Experiment gives Cs2Hg6S7 (P42nm) a band gap of 1.64 eV (direct). Cs2Hg6S7 (space group P42nm) was studied in DD-r2SCANH with spin-orbit coupling, where its theoretical band gap equals 1.8 eV.
Within PBEsol+DMFT at 600 K with a fixed double counting, Rh3Te2 (space group Cmcm, no. 63) (double counting: fixed, kelvin: 600) is found to have a DMFT magnetic-ion character of the band-edge states (lesser of the two edge values, 0 if there is no gap or a broad band defines it) of 0.0 %.
InCsSe2 (space group I-4m2, no. 119) was studied in r2SCAN+rVV10, where its ΔHf equals -1.1 eV atom⁻¹.
Experiment gives Na2CrO4 (Cmcm) a density of 2.72 g/cm³ and a cohesive energy of 2950.1 kJ/mol (enthalpy of atomisation at 298 K). Within r2SCAN+rVV10, sodium chromate (space group Cmcm, no. 63) is found to have a density ρ of 2.90 g/cm³, a decomposition energy (negative if stable) of -137 meV per atom and a cohesive energy (E_coh) of 4.57 eV atom⁻¹.
Within r2SCAN+rVV10, TlSbO3 (space group P-31c, no. 163) is found to have a theoretical band gap of 2.7 eV.
FeNb2Si2 (space group C2/m, no. 12) was studied in a learned potential, on a structure that the potential relaxed and DFT didn't, where its MLIP-relaxed volume (no DFT relaxation) equals 14.15 A^3/atom, its MLIP formation energy (MLIP-relaxed structure, no DFT relaxation) equals -0.564 eV atom⁻¹ and its energy relative to competing phases from a machine-learning potential, on a geometry optimized with the potential but not with DFT equals 37 meV per atom.
Experiment gives FeAsO4 (P21/c) a formation enthalpy of -899 kJ/mol, or -1.553 eV/atom (298.15 K, calorimetry). ferric arsenate (space group I4_1md, no. 109) was studied in r2SCAN+rVV10, where its ΔHf equals -1.5 eV atom⁻¹.
Within r2SCAN+rVV10, Fr2SeBr6 (space group Fm-3m, no. 225) is found to have a ΔHf of -1.1 eV atom⁻¹.
ZnHg2Ir3 (space group P4/mmm, no. 123) was studied in r2SCAN, where its G-modulus equals 52 GPa and its E equals 143 GPa.
Within DD-r2SCANH, potassium bifluoride (space group Cmc2_1, no. 36) is found to have a theoretical band gap of 13.2 eV.
CrNi2Cl6 (space group Pnnm, no. 58) was studied in r2SCAN+U+rVV10, where its theoretical direct band gap equals 0.91 eV.
As measured, LiI (NaCl type, Fm-3m) has a formation enthalpy of -1.405 eV/atom (298 K). LiI (space group I-43m) was studied in PBE, where its ΔHf equals -1.2 eV atom⁻¹.